1. GeBi2Se4 (space group R-3m): DFT-PBEsol formation energy from the elements -0.10 eV atom⁻¹
2. orthorhombic Ag2 Ge1 Mg1 Te4 (space group Fmm2, orthorhombic): GW (G0W0@r2SCAN) computed band gap 0.81 eV
3. Mo3GaC2 (space group P63/mmc): DFT-r2SCAN N(E) within ~0.4 eV of E_F 0.651 states/eV per atom, G_VRH 110.0 GPa, E_VRH 285.2 GPa, C11 376.8 GPa, C12 167.0 GPa, C13 163.3 GPa
4. C8H4Cl2N2 (space group C2/c): r2SCAN+D3(BJ) minimum first-shell distance around C 1.083 Å, first-shell C bond distance (max.) 1.427 Å
5. cubic Pb3 Y1 (space group Pm3̄m, cubic): SCAN (remark: doubtful) N(E) within ~0.2 eV of E_F 0.487 states/eV per atom, average Fermi velocity 6.548 10⁵ m/s
6. SrPb2SnTe3S (space group Pm): Hartree-Fock computed band gap 5.10 eV
7. trigonal As1 Ga5 In1 Sb5 (space group P3m1, trigonal): PBEsol+D3(BJ) (remark: doubtful: it includes the strain energy of another functional's geometry) formation energy from the elements -0.08 eV atom⁻¹
8. monoclinic Mn2 Nb1 Te6 (space group C2/m, monoclinic): r2SCAN+rVV10 net magnetic moment μ 0.53 μ_B/atom
9. hexagonal As1 C2 Mn4 Si1 (space group P6̄m2, hexagonal): DFT-PBEsol (remark: not the ground state) G_VRH 82.98 GPa, E_VRH 217.7 GPa, C11 280.8 GPa, C12 120.5 GPa, C13 161.2 GPa, C33 297.6 GPa
10. monoclinic As3 Ga6 P2 Sb1 (space group Cm, monoclinic): GFN1-xTB (tight binding) cell volume per atom 25.4 Å^3/atom
11. tetragonal Ge2 Mn2 Yb1 (space group I4/mmm, tetragonal): DFT-PBEsol (remark: not the ground state) formation energy from the elements -0.46 eV atom⁻¹
12. monoclinic Hf2 Se4 Te2 Ti1 (space group Cm, monoclinic): MS-B86bl (remark: doubtful: it includes the strain energy of another functional's geometry) formation energy from the elements -1.08 eV atom⁻¹
13. MgCu2TiTe4 (space group I-4): DFT-HSE06 (remark: doubtful) hole eff. mass (directional harmonic avg.) 0.830 m0
14. tetragonal O8 P1 Sc2 V1 (space group I4̄m2, tetragonal), at 3 GPa: DFT-PBEsol computed band gap 2.87 eV; vs expt.: ScV0.5P0.5O4 (alloy, I41/amd) at ambient pressure: band gap = 3.46 eV (295 K, diffuse reflectance)
15. triclinic As3 Ga4 Na4 P1 (space group P1, triclinic): DFT-r2SCAN formation energy from the elements -0.51 eV atom⁻¹
16. Mg2PdAl (space group P4/mmm): SevenNet-0 (machine-learned potential) (remark: without LO-TO splitting) ω_max(Γ) 309 cm^-1
17. trigonal Mo3 S5 Se1 (space group P3m1, trigonal): GFN1-xTB (tight binding) (remark: doubtful: it relaxed to a cell whose proportions differ from the given one's by over 8%) electron effective mass m* 0.81 m0
18. Rh3Zn2Sb (space group P-3m1): DFT-r2SCAN cell volume per atom 14.5 Å^3/atom
19. cubic Au2 Cu1 Sn1 (space group Fm3̄m, cubic), at 4 GPa: rSCAN N(E) within ~0.2 eV of E_F 0.253 states/eV per atom, average Fermi velocity 10.07 10⁵ m/s
20. orthorhombic Ba1 Ge2 La1 (space group Cmcm, orthorhombic): WC N(E) within ~0.2 eV of E_F 0.673 states/eV per atom
21. ZrSnS4 (space group P-4m2): PET-OMat-S (machine-learned potential) (remark: without LO-TO splitting) ω_max(Γ) 317 cm^-1
22. CdBr2, sheet, +2% uniaxial strain in its plane, at right angles to a shortest lattice vector, other dimensions held: MACE-MPA-0+D3(BJ) (machine-learned potential) ΔE vs. the undeformed cell 1.399 meV atom⁻¹, uniaxial stress (tension positive) 0.471 N/m
23. orthorhombic Ge1 Mg2 Si1 Sr2 (space group Pmc2₁, orthorhombic): DFT-PBEsol cell volume per atom 24.9 Å^3/atom
24. MnAl (space group Pm-3m), spins parallel: DFT-HSE06 net magnetic moment μ 1.69 μ_B/atom
25. Sr2FeAsO6 (space group I4/m), spins ferromagnetic: DFT-r2SCAN (remark: doubtful: it includes the strain energy of another functional's geometry) formation energy from the elements -2.34 eV atom⁻¹
26. tetragonal Al3 Fe4 (space group I4/mmm, tetragonal): EAM (force field) (remark: doubtful: it relaxed to a cell whose proportions differ from the given one's by over 8%) cell volume per atom 13.3 Å^3/atom
27. NaHSe (space group P4/nmm): rev-vdW-DF2 (remark: without LO-TO splitting) ω_max(Γ) 2266 cm^-1
28. Sr6AlGaO2 (space group I4/mmm): HISS N(E) within ~0.4 eV of E_F 0.573 states/eV per atom
29. trigonal Ba1 Br6 La1 Na1 (space group P3, trigonal): DFT-r2SCAN (remark: doubtful) hole eff. mass (directional harmonic avg.) 0.913 m0
30. hexagonal Ni1 Rh3 (space group P6₃/mmc, hexagonal), at 8 GPa: MS0 net magnetic moment μ 0.65 μ_B/atom
31. tetragonal Ag5 Au2 (space group I4/mmm, tetragonal), +1% isotropic strain within the (100) plane: HISS (remark: doubtful: the k-mesh, or the interpolation on it, may be too coarse) N(E) within ~0.2 eV of E_F 0.182 states/eV per atom
32. cubic Mg1 S4 V2 (space group Fd3̄m, cubic), tetrahedral magnetic structure: DFT (LDA) maximum atom-resolved spin moment 1.446 μB, relative energy (FM start = 0) 1.811 meV per V atom